Computed values

At the DFT-PBEsol level, hexagonal ZrN (zirconium mononitride) (space group P63/mmc, No. 194) (-1.5% biaxial strain in the (0001) plane) (remark: doubtful) shows a mean Fermi velocity of 4.919 10⁵ m/s.
At the DFT-PBE level, cubic Y2Si2O7 (yttrium pyrosilicate) (space group Fd-3m, No. 227) (at 6 GPa) shows a theoretical smallest direct gap of 5.232 eV.
At the BLYP+D3(BJ) level, Na4H3F (space group P4/mmm) shows a lowest optical phonon at the zone centre (negative if imaginary) of 114.4 cm⁻¹.
At the DFT-r2SCAN level, rhombohedral Hf4CN3 (space group R-3m, No. 166) shows a volume of 11.7 Å³/atom.
According to SevenNet-0 (machine-learned potential), rock-salt scandium phosphide has a volume of 18.8 Å³/atom. In the lab, it shows a volume of 18.74 Å³/atom (diffraction).
According to PET-OMAD-S (machine-learned potential), Ti3ZrSi4 (space group Pmmm) has a volume of 15.0 Å³/atom.
According to PBE+D3(BJ), monoclinic WSSe (space group Cm, No. 8) (-0.8% biaxial strain in the (100) plane) has a volume of 18.4 Å³/atom.
At the DFT-PBE level, orthorhombic AgAuTe (space group Cmcm, No. 63) (-1.5% uniaxial strain along [001]) shows a theoretical band gap of 0.00 eV.
According to r2SCAN+D3(BJ), monoclinic Zr3CN2 (space group C2/m, No. 12) (+1.8% shear strain between [001] and [010]) has a density of states within about 0.4 eV of the Fermi level of 0.278 states/eV per atom.
At the DFT-PBEsol level, trigonal LuInGa2O6 (space group P-3m1, No. 164) shows a hole mass (harmonic mean over directions) of 1.991 m_e, a shear modulus (Hill average) of 78.82 GPa, a Young's modulus (Hill average) of 207.3 GPa, an elastic constant C11 of 279.0 GPa, an elastic constant C12 of 140.5 GPa and an elastic constant C13 of 143.2 GPa.
According to DFT (LDA), a two-dimensional structure of TaSnS2Se2 (-0.8% biaxial strain in its plane) has a density of states within about 0.2 eV of the Fermi level of 0.403 states/eV per atom, an energy relative to the unstrained cell of 0.788 meV/atom and a mean in-plane stress, positive in tension of -0.534 N/m.
According to DFT-PBEsol, a two-dimensional structure of ZrSnSe2Te2 (+1.2% uniaxial strain along a shortest lattice vector) has a theoretical band gap of 0.00 eV.
According to DFT-PBEsol, orthorhombic Ba3Ti2SnO9 (space group Pmm2, No. 25) (+1.5% uniaxial strain along [010]) has an electron effective mass of 1.30 m_e.
According to DFT-r2SCAN, MgSiO3 (space group R32) has a theoretical band gap of 6.10 eV. In experiments on MgSiO3 (enstatite, Pbca), the band gap is 8.8 eV (300 K, normal-incidence specular reflectance).
According to DFT-r2SCAN, monoclinic Na2CO3 (soda ash) (space group C2/m, No. 12) (+1% biaxial strain in the (010) plane) has a lattice constant a of 8.885 Å, a lattice constant b of 5.250 Å, a lattice constant c of 5.986 Å, a density of 2.591 g/cm³, a mean distance to the nearest neighbour of 1.670 Å and a shortest distance from Na to its first shell of neighbours of 2.277 Å. When Na2CO3 (C2/m) is measured, a = 8.92, b = 5.245, c = 6.05 Å (single crystal, 295 K, single-crystal X-ray diffraction, on the paper's own axes). When unstrained Na2CO3 (C2/m) is measured, the density is 2.533 g/cm³.
At the PET-OMat-S (machine-learned potential) level, monoclinic AsAl2BN4 (space group Pm, No. 6) (+0.75% biaxial strain in the (001) plane) shows a volume of 9.8 Å³/atom.
According to DFT-HSE06, Sr2InSbO6 (space group P4/mmm) (on the lattice of Ba2InSbO6) (remark: doubtful: the step to a band edge, which was taken from another method's bands, may not hold here) has a theoretical band gap of 1.17 eV. Measurements on Sr2InSbO6 (P21/c) find an optical gap of 4.0 eV (roughly, leaving aside a weak absorption at lower energies, at room temperature, by diffuse reflectance, on a powder).
According to DFT-PBE, trigonal HfZrSnO6 (space group P3m1, No. 156) (at 15 GPa) has an electron effective mass of 0.82 m_e.
At the PBEsol+D3 level, hexagonal ordered AlSe0.5S0.5 (space group P63mc, No. 186) (remark: without LO-TO splitting) shows a highest zone-center phonon of 491 cm-1.
At the DFT-PBEsol level, In2AlAs3 (space group Imm2) shows a volume of 26.2 Å³/atom.
At the PET-OMat-S (machine-learned potential) level, tetragonal Ru3Nb3CN5 (space group P4mm, No. 99) shows a lowest optical phonon at the zone centre (negative if imaginary) of -206.9 cm⁻¹.
At the DFT (LDA) level, a two-dimensional structure of ordered Zr0.5Ti0.5SnSe4 shows an ionization potential of 5.93 eV.
At the DFT (LDA) level, hexagonal PdCu3InBi (space group P-6m2, No. 187) (at 8 GPa) (remark: doubtful) shows a density of states within about 0.2 eV of the Fermi level of 0.312 states/eV per atom.
At the PET-OMat-S (machine-learned potential) level, trigonal Tl2LiInCl6 (space group P-3m1, No. 164) (+1% uniaxial strain along [0001]) shows an energy relative to the unstrained cell of 0.247 meV/atom and a uniaxial stress, positive in tension of 0.283 GPa.